cubic W3Al in Fm-3m, #225 by r²SCAN => bulk modulus K 260 GPa
TiGe2O6 in Pnnm by r²SCAN => high-frequency dielectric constant 4.94, frequency of the lowest Γ-point optical mode 94 cm⁻¹, frequency of the highest optical mode at the Γ point (LO–TO splitting included) 836 cm⁻¹, lowest IR-active phonon frequency 113 cm⁻¹, static birefringence 3.98
rhombohedral Hf2Be2C3 in R-3m, #166 by linear response in r²SCAN => electron-phonon coupling constant 0.20
trigonal TiW3Re2 in P-3m1, #164 by r²SCAN => net spin moment 0.00 Bohr magnetons per atom
monoclinic Si2O3Br2 in C2, #5 by HSE06 => calculated energy band gap 5.92 eV
tetragonal CdAl2SnSb4 in I-4, #82 by r²SCAN+rVV10 => bulk modulus K 51 GPa
hexagonal NaCuSn2Te2Se in P6_3mc, #186 by HSEsol => calculated min. direct gap 1.39 eV, calculated Eg (with SOC) 1.15 eV, theoretical density 5.82 g cm⁻³, formation energy with respect to competing phases 28 meV per atom
monoclinic Tm11S14 in Cm, #8 by r²SCAN (remark: 4f levels left out) => calculated energy band gap 0.00 eV
CsHgP in Cmcm by r²SCAN+rVV10 => G 7 GPa, modulus of elasticity 20 GPa
rhombohedral V6ReFe3 in R-3m, #166 by r²SCAN => bulk modulus K 181 GPa
tetragonal TiV10RuSi4 in I-42m, #121 by r²SCAN (remark: the magnetic order is undecided) => highest magnetic moment on any atom 0.10 μB, Js 0.05 T, abs(P(EF)) 13 %, energy by which FM order is favored over the best competing order 1 meV per magnetic atom
cubic ZrOS in P2_13, #198, carriers: holes by PBEsol, with the gap widened to HSE06's => electronic part of the relative permittivity after widening the bandgap to that of HSE06 6.7, static dielectric constant ε0 with a scissor correction to the HSE06 gap 16.7
monoclinic Ti2O2N in C2/m, #12 by PBEsol => average volume per atom 10.4 A^3/atom
tetragonal CuZnAuSiTe4 in I-4, #82, temperature: 600, bands: hse06, carriers: holes, doping: 19 by phonons at Γ and the response to a field (r²SCAN) => static relative permittivity supplied to AMSET 14.5, ħω_po 18 meV
ζ-Nb2O5 by HSE06 => average volume per atom 12.0 A^3/atom; vs experiment: volume = 11.91 Å³/atom (diffraction)
tetragonal LaSb2Te5 in P4/nmm, #129 by r²SCAN => transport spin polarisation Pt (negative for minority spin) 0.00 %, min. plasma freq. over all directions 1.46 eV, ħω_p (largest principal component) 8.21 eV, ρ0λ 14.2 10⁻¹⁶ Ω m², minimum ρλ over the transport axes 9.8 10⁻¹⁶ Ω m², product of bulk resistivity and mean free path along the least favourable axis 130.5 10⁻¹⁶ Ω m²
monoclinic Mg5SnO4(BO3)2 in P2/m, #10 by r²SCAN => calculated energy band gap 2.20 eV
tetragonal Ba4Bi3F4 in I4/mmm, #139 by r²SCAN+rVV10, for the best-conducting or the mean polarisation => lowest plasmon energy for the most conductive or the average polarisation 2.60 eV
Bi3SiS6 in Cmc21 by r²SCAN+rVV10 => ⟨ε2^inter⟩ (λ = 800–2500 nm) 7.7, average 700–1350 nm optical absorption per particle volume for a small spherical nanoparticle in water 6.6 μm² per μm³, average 400–700 nm optical absorption per particle volume for a small spherical nanoparticle in water 4.3 μm² per μm³
tetragonal Ba2GeP4 in I-42d, #122, temperature: 600, bands: hse06, carriers: electrons, doping: 19 by strained cells' stresses (r²SCAN) => longitudinal (P-wave) modulus fed into AMSET 86 GPa
rhombohedral SnGeTe2 in R3m, #160, temperature: 900, bands: hse06, carriers: electrons, doping: 19 by strained cells' stresses (r²SCAN+rVV10) => longitudinal (P-wave) modulus fed into AMSET 68 GPa
hexagonal Rh3GaPb2 in P6/mmm, #191 by r²SCAN => net spin moment 0.00 Bohr magnetons per atom
orthorhombic ZnAlON in Pna2_1, #33 by r²SCAN => heat of formation -1.70 eV atom⁻¹
monoclinic Li2CrO3 in C2/m, #12 by derived from harmonic phonons (r²SCAN+U, with PBEsol+U's Born charges) => harmonic volumetric heat capacity at 298 K (r2SCAN+U) 3.64 MJ/(m³·K)